## SnS2, sheet, -2.4% biaxial strain in its plane
r²SCAN results
ionization potential: 6.91 eV

## Ag₂HgSiSSe₃ (space group Cm)
r2SCAN-L results
absorption edge at α = 10 μm⁻¹: 1.822 eV
R(589 nm): 30.37 %
optical constant n at 589 nm: 3.240
imaginary part of the refractive index at 589 nm: 0.797
optical constant n at 193 nm: 2.001
imaginary part of the refractive index at 193 nm: 1.549

## Y6Ga2CN (space group P4/mmm)
OFR2 results
formation energy from the elements: -0.87 eV per atom

## CdAs₂ (space group I4₁22), (110) in-plane biaxial strain of -1%
SevenNet-l3i5+D3(BJ) (machine-learned potential) results
strain energy E_s: 1.164 meV per atom
average in-plane normal stress (+ tensile, − compressive): -0.768 GPa

## C₂₄H₂₀O₄ (space group P2₁/c)
r2SCAN+D3(BJ) results
computed lowest direct band-gap energy E_dir: 0.488 eV

## C₁₀H₁₄O₄Ni (space group P1̄)
HSE results
computed band gap E_g: 3.82 eV

## rock-salt SnSe (space group Fm3̄m), initial space group Pmmn
MACE-MPA-0 (machine-learned potential) results
remark: doubtful: it includes the strain energy of another functional's geometry
E − E(Cmcm): -6.63 meV per atom

## LaPdGa₂Si (space group I4mm)
BLYP results
remark: doubtful: it includes the strain energy of another functional's geometry
formation energy from the elements: -0.59 eV per atom

## Hf2ZrTiO8 (space group C2/m)
GAM results
remark: doubtful
electron effective mass: 1.23 m_e

## Ni₃PdRu₄Bi₈ (space group P3̄m1)
GGA-PBEsol results
average volume per atom: 20.1 Å³ per atom

## RbCuCoTe₂ (space group I4̄m2), fixed RbCuMnTe₂ cell
r²SCAN results
mean distance to the closest neighbouring atom: 2.903 angstrom
average Co-site bond length (8 nearest neighbors): 2.875 angstrom

## InGaCl6 (space group C2)
r2SCAN+D3(BJ) results
average volume per atom: 24.6 Å³ per atom

## SrCaNI (space group R3m)
GGA-PBEsol results
electron effective mass: 0.50 m_e

## KSnAs (space group P6₃mc)
DFT-LDA results
harmonic average of the effective mass of holes over crystal directions: 0.264 m_e

## Ni₉Al₂Si (space group P4/mmm)
DFT-LDA results
computed band gap E_g: 0.00 eV

## Pb₂ZrTaO₆ (space group Fm3̄m)
GGA-PBEsol results
bulk modulus K: 185 GPa

## Ca₃YPt₄ (space group I4/mmm), uniaxially strained by -0.75% along [001]
HSE results
average volume per atom: 21.2 Å³ per atom

## KSrSb (space group P4/nmm)
PET-OMAD-S+D3(BJ) (machine-learned potential) results
bulk modulus K: 18 GPa

## Li2HPS4 (space group P1)
GGA-PBEsol results
harmonic average of the effective mass of holes over crystal directions: 1.509 m_e

## Gd₂CoAl₄Sn₂ (space group I4/mmm)
GGA-PBEsol results
net magnetization: 1.56 μ_B/atom

## CeAg₃Sb₂ (space group P3̄m1)
SevenNet-0 (machine-learned potential) results
elastic stiffness constant C11: 105.1 GPa
elastic stiffness constant C12: 59.52 GPa
elastic stiffness constant C13: 49.17 GPa
elastic stiffness constant C33: 76.97 GPa
elastic stiffness constant C44: 9.78 GPa

## FeNi₂Se₄ (space group C2/m), spin-parallel state
BLYP results
net magnetization: 0.12 μ_B/atom

## Sr₂CaCoS₆ (space group P2₁/c), ferromagnetically ordered
GGA-PBEsol results
electronic density of states near the Fermi level (within about 0.4 eV): 0.712 states/eV per atom
spin polarisation in the vicinity of the Fermi level: -27.30 %
maximum local spin moment: 0.465 μB

## YSc4AlN6 (space group P2/m)
r²SCAN results
harmonic average of the effective mass of holes over crystal directions: 0.369 m_e

## C₆H₁₈B₃Cl₆N₃Si₃ (space group R3c)
SevenNet-0+D3(BJ) (machine-learned potential) results
average volume per atom: 12.0 Å³ per atom
lab value: volume 13.68 Å³/atom (diffraction)

## KCO₂H (space group Cmcm), +2% (100) biaxial strain, out-of-plane dimension fixed
GGA-PBEsol results
computed lowest direct band-gap energy E_dir: 4.208 eV

## Ca4NiO6 (space group R-3c)
PET-OMAD-S (machine-learned potential) results
remark: without LO-TO splitting
highest phonon wavenumber at q = 0 (without LO–TO splitting): 556 1/cm

## Ga4N2AsSb (space group Pmm2)
TM results
remark: doubtful: the cell isn't fully relaxed
formation energy from the elements: -0.01 eV per atom

## C₁₀H₁₈ (space group P2₁/c), under 2 GPa
SCC-DFTB+LJ (tight binding) results
remark: doubtful
harmonic average of the effective mass of holes over crystal directions: 2.202 m_e

## HNiS2 (space group Pmn21)
vdW-DF-cx results
electronic density of states near the Fermi level (within about 0.2 eV): 0.259 states/eV per atom

## PbZn2O3 (space group Immm)
optB88-vdW results
remark: doubtful
harmonic average of the effective mass of holes over crystal directions: 0.997 m_e

## anti-CdI2-type Ti₂O, uniaxially strained by -0.5% along [0001]
GGA-PBEsol results
average volume per atom: 11.9 Å³ per atom